Formula & Space group & Functional & Remark & Result & measured \\
\hline
SrLa$_{2}$MgRh & P4/mmm & r²SCAN & - & colour CIELAB (L*) 79; colour CIELAB (a*) -4; colour CIELAB (b*) 8; colour CIELAB (C*) 9 & - \\
PaK$_{2}$RbS$_{4}$ & P2/m & r2SCAN+rVV10 & - & distance to the next valence band 0.35 eV & - \\
Zr2InS & R3m & r²SCAN & - & states at the Fermi level per eV per atom of its element (Zr 4d) 0.93; states at the Fermi level per eV per atom of its element (In 5s) 0.007; states at the Fermi level per eV per atom of its element (In 5p) 0.16; states at the Fermi level per eV per atom of its element (S 3p) 0.053 & - \\
CsTl2NbBr8 & P2/m & r2SCAN+rVV10 shifted to the HSE06 gap & - & refractive index at 589 nm (along c) 1.84; refractive index at 589 nm (along b) 2.02; refractive index at 589 nm (perpendicular to the bc plane) 2.54 & - \\
Ni$_{8}$Pt$_{2}$Si & C2/m & HSE06 & - & calculated band gap 0.00 eV & - \\
Li$_{4}$CoHfO$_{6}$ & C2 & HSE06 & - & sizes of the largest moments within atomic spheres (Co) 1.07 μB & - \\
W2C & Pnnm & r²SCAN & - & plasma frequency 6.25 eV; rms Fermi velocity 6.26 ×10⁵ m/s; resistivity times mean free path 8.39 ×10⁻¹⁶ Ω m²; lowest plasma frequency 5.16 eV; highest plasma frequency 7.57 eV; resistivity times mean free path along best axis 5.96 ×10⁻¹⁶ Ω m² & - \\
SrLaAgTe$_{2}$Se & Cmcm & r2SCAN+rVV10 & - & electron mass (along a) 0.46 m_e; electron mass (along b) 0.85 m_e; electron mass (along c) 1.1 m_e & - \\
Ru-1212 (Sr$_{2}$GdCu$_{2}$RuO$_{8}$) & P4/mbm & r2SCAN+U & - & states at the Fermi level 0.056 per eV per atom & - \\
Na$_{3}$NdBi$_{2}$S$_{6}$ & C2/m & r2SCAN shifted to the HSE06 gap & 4f levels left out & onset of direct absorption at 1 per μm 3.30 eV; calculated onset above band gap 0.41 eV; onset of direct absorption at 10 per μm 3.42 eV; direct absorption at 589 nm 0.00 per μm; efficiency of an ideal solar cell 0.5 μm thick by direct absorption 2.3 % & - \\
Ho$_{3}$CrB$_{7}$ & Cmcm & r²SCAN & - & interband ε2 (0.5 eV) 30; interband ε2 (0.75 eV) 20; interband ε2 (1 eV) 17; interband ε2 (1.25 eV) 16; interband ε2 (1.5 eV) 14; interband ε2 (2 eV) 14 & - \\
Ti$_{2}$Co & I4/mmm & r²SCAN & metallic, and in good metals electrons carry most of the heat & bulk over shear modulus 1.76; longitudinal sound speed 6.40 km/s; transverse sound speed 3.64 km/s; mean sound speed 4.05 km/s; Debye temperature 495 K; minimum lattice thermal conductivity 1.3 W/(m K) & Ti2Co (Fd-3m): Debye temperature 392 K (calorimetric, low-temperature heat capacity) \\
C15H14N2O2 & Pc & r2SCAN+rVV10 & - & formation energy -0.13 eV/atom & - \\
CaAu$_{2}$Al$_{5}$ & Immm & r²SCAN & - & colour CIELAB (L*) 82; colour CIELAB (a*) -2; colour CIELAB (b*) -3; colour CIELAB (C*) 3 & - \\
C$_{8}$H$_{18}$Br$_{4}$Si$_{2}$ & P$\bar{1}$ & r2SCAN+rVV10 & - & elastic constant (C45) -0.1 GPa; elastic constant (C46) -0.1 GPa; elastic constant (C56) -0.3 GPa & - \\
Cs$_{2}$SnSbH & P2$_{1}$/m & r2SCAN+rVV10 & - & electron density of states mass 0.63 m_e; effective density of conduction states at 300 K 1.2e+19 per cm³; distance to the next conduction band 0.41 eV; hole mass 0.72 m_e; hole density of states mass 1.3 m_e; effective density of valence states at 300 K 3.6e+19 per cm³ & - \\
Ba$_{4}$As$_{2}$ICl & P2/m & r2SCAN+rVV10 & - & electrons per atom (filled shells, I 5p) 5.7; band centre from the valence band top (filled shells, I 5p) -3.86 eV; electrons per atom (filled shells, Cl 3p) 5.8; band centre from the valence band top (filled shells, Cl 3p) -4.37 eV & - \\
SrAg$_{4}$Zn$_{2}$ & I4/mmm & r²SCAN & - & shear modulus 19.8 GPa; Young's modulus 54.3 GPa; Poisson ratio 0.38; density 8.01 g/cm³; hydrostatic bulk modulus 72.6 GPa; universal anisotropy index 0.98 & - \\
GdO2 & C2/m & r²SCAN & - & elastic constant (C44) 71.0 GPa; elastic constant (C55) 83.3 GPa; elastic constant (C66) 74.4 GPa; elastic constant (C15) -29.5 GPa; elastic constant (C25) 14.5 GPa; elastic constant (C35) 19.8 GPa & - \\
Cu$_{2}$Cd$_{3}$Br$_{8}$ & C2/m & r2SCAN+rVV10 & - & energy above hull 18 meV/atom; cohesive energy 2.67 eV/atom; density 5.28 g/cm³ & - \\
PaFeH$_{6}$ & R$\bar{3}$m & r²SCAN & - & electron density of states mass 8.4 m_e; effective density of conduction states at 300 K 6.1e+20 per cm³; distance to the next conduction band of its spin 0.00 eV; hole mass 8.4 m_e; hole density of states mass 9.7 m_e; effective density of valence states at 300 K 7.6e+20 per cm³ & - \\
HfSi & Cmcm & r²SCAN & - & reflectance (450 nm) 46 %; reflectance (550 nm) 47 %; reflectance (633 nm) 51 %; reflectance (650 nm) 52 % & - \\
YMg$_{2}$Ga$_{2}$ & I4/mmm & r²SCAN & - & formation energy -0.45 eV/atom & - \\
Mg$_{2}$Ag$_{3}$Zn & Cmmm & r²SCAN & - & interband ε2 (3 eV) 7.0; interband ε2 (5 eV) 2.3 & - \\